DFT results

Q: What does GFN1-xTB (tight binding) give for corundum-type Ga2O3 (+2% uniaxial strain along [0001])?
A: The cell volume per atom is 10.5 Å^3/atom.
In experiments on unstrained Ga2O3 (C2/m), the volume is 10.44 Å³/atom (273 K, diffraction).

Task: estimate the r2SCAN meta-GGA result for ordered Zr0.5Ti0.5O2 [Pmma, orthorhombic] (-3% biaxial strain in the (001) plane).
Answer: cell volume per atom 12.6 Å^3/atom

Q: What does SevenNet-0 (machine-learned potential) give for W2Nb [I4/mmm, tetragonal]?
A: The cell volume per atom is 16.8 Å^3/atom.

Task: estimate the DFT-LDA result for cuprostibite (Cu2Sb) (+1.5% biaxial strain in the (001) plane).
Answer: cell volume per atom 15.6 Å^3/atom
Experimentally, unstrained Cu2Sb (P4/nmm) has a volume of 16.28 Å³/atom (diffraction).